Calculated properties

r2SCAN run on Mo3AlC2 (P6_3/mmc, No. 194), +2.4% biaxial strain in the (0001) plane finished: atomic volume = 12.8 Å^3/atom
PBEsol run on BaPbSn2O6 (P4/mmm, No. 123) finished: G_Hill = 90.35 GPa, aggregate Young's modulus Y (VRH) = 227.5 GPa, stiffness matrix element C11 = 285.5 GPa, stiffness matrix element C12 = 94.61 GPa, stiffness matrix element C13 = 91.15 GPa
PBEsol run on VTiCN (R3m, No. 160) finished: density of electronic states g(E) within roughly 0.2 eV on either side of the Fermi level = 0.412 states/eV per atom, average Fermi velocity = 4.374 10⁵ m/s
PBEsol0 run on anatase TiO2 (I41/amd) finished: computed energy gap = 4.25 eV; vs lab value: band gap = 3.2 eV (anatase)
optB86b-vdW run on HfPtS2Te2, atomically thin sheet finished: density of electronic states g(E) within roughly 0.2 eV on either side of the Fermi level = 0.298 states/eV per atom
HSE06@PBE run on ordered Ge2.5Si0.5N4 (R-3m, No. 166), -1% biaxial strain in the (10-10) plane finished: computed minimum direct band gap = 3.418 eV
PBE run on Cs2CdPbBr6 (Fm-3m, No. 225) finished: electron effective mass m* = 0.27 m0
PW91 run on HfMoN2 (P-6m2, No. 187) finished: density of electronic states g(E) within roughly 0.2 eV on either side of the Fermi level = 0.425 states/eV per atom, average Fermi velocity = 4.445 10⁵ m/s